Q: What does DFT (r2SCAN) give for AlSi3Ti2 (Amm2)?
A: The volume is 14.5 Å^3/atom.

Task: estimate the DFT (r2SCAN) result for Cu2I6Tc (P21/c).
Answer: volume 35.9 Å^3/atom

Task: estimate the r²SCAN+rVV10 result for MnTeS (P3m1).
Answer: volume 21.8 Å^3/atom

Q: What does DFT (r2SCAN) give for CNb2Sn MAX phase (P63/mmc)?
A: The volume is 15.9 Å^3/atom.

Task: estimate the DFT (r2SCAN) result for FeMoSi (Pnma).
Answer: volume 13.1 Å^3/atom

Task: estimate the DFT (r2SCAN) result for Ge6Rh4Y (I-42m).
Answer: volume 17.5 Å^3/atom

Task: estimate the r²SCAN+U result for PbVO3 (P4mm).
Answer: volume 13.7 Å^3/atom
In the lab, PbVO3 (P4mm) shows a volume of 13.45 Å³/atom (90 K, diffraction).

Task: estimate the DFT (r2SCAN) result for grossite (Al4CaO7).
Answer: volume 12.4 Å^3/atom
Experimentally, Al4CaO7 (C2/c) has a volume of 12.40 Å³/atom (diffraction).

Task: estimate the DFT (r2SCAN) result for NZnZr2 (P63/mmc).
Answer: volume 16.3 Å^3/atom

Q: What does r²SCAN+rVV10 give for AgBa2ClO2 (R-3m)?
A: The volume is 25.6 Å^3/atom.

Task: estimate the DFT-PBEsol result for Mn2Fe3Al (P2/m).
Answer: volume 10.6 Å^3/atom

Q: What does DFT (r2SCAN) give for RbSc5Te8 (C2/m)?
A: The volume is 32.1 Å^3/atom.

Q: What does DFT (r2SCAN) give for orthorhombic GaLiSe2?
A: The volume is 23.4 Å^3/atom.
In experiments on GaLiSe2 (Pna21), the volume is 22.98 Å³/atom (diffraction).

Q: What does r²SCAN+rVV10 give for Ge3PdSr (I4mm)?
A: The volume is 20.4 Å^3/atom.

Q: What does DFT (r2SCAN) give for MgO9Zr4 (C2/m)?
A: The volume is 11.8 Å^3/atom.

Task: estimate the DFT (r2SCAN) result for HgO2Sr (R-3m).
Answer: volume 20.2 Å^3/atom
When HgO2Sr (P3221) is measured, the volume is 20.14 Å³/atom (diffraction).

Q: What does DFT (r2SCAN) give for Co4Pt (I4/m)?
A: The volume is 11.9 Å^3/atom.

Task: estimate the hybrid DFT (HSE06) result for π-BErO3.
Answer: volume 10.6 Å^3/atom
Experimentally, it has a volume of 10.79 Å³/atom (293 K, diffraction).

Task: estimate the DFT (r2SCAN) result for RuSc3Si3 (Pnma).
Answer: volume 17.1 Å^3/atom

Task: estimate the optB86b-vdW result for I2PdS2Se4 (P-1).
Answer: volume 27.6 Å^3/atom

Q: What does DFT (r2SCAN) give for Hf2InNb (Fm-3m)?
A: The volume is 20.5 Å^3/atom.

Q: What does DFT (r2SCAN) give for Fe13Zn3 (Pm-3m)?
A: The volume is 12.0 Å^3/atom.

Q: What does DFT (r2SCAN) give for La2Ni (Pnma)?
A: The volume is 27.0 Å^3/atom.

Task: estimate the DFT (r2SCAN) result for pyrite-type SiO2 (Pa-3).
Answer: volume 7.3 Å^3/atom
Experimentally, SiO2 (P3221) has a volume of 12.56 Å³/atom (298 K, diffraction).

Task: estimate the r²SCAN+U result for Li4V3OF11 (P1).
Answer: volume 10.4 Å^3/atom

Q: What does rev-vdW-DF2 give for SiICl2 (P21/c)?
A: The volume is 34.3 Å^3/atom.

Q: What does optB86b-vdW give for I2PdSe6 (P-1)?
A: The volume is 28.0 Å^3/atom.

Task: estimate the DFT (r2SCAN) result for Cu4MnSe4 (P-43m).
Answer: volume 19.8 Å^3/atom

Task: estimate the DFT (r2SCAN) result for CuErIn (P-62m).
Answer: volume 20.3 Å^3/atom

Task: estimate the DFT (r2SCAN) result for Ag3Al8Ca3 (Immm).
Answer: volume 20.2 Å^3/atom

Task: estimate the DFT (r2SCAN) result for MgAl2S4 (Pnma).
Answer: volume 19.2 Å^3/atom
As measured, MgAl2S4 (Pnma) has a volume of 19.10 Å³/atom (diffraction).

Q: What does DFT (r2SCAN) give for Ga3O7V (R3m)?
A: The volume is 11.9 Å^3/atom.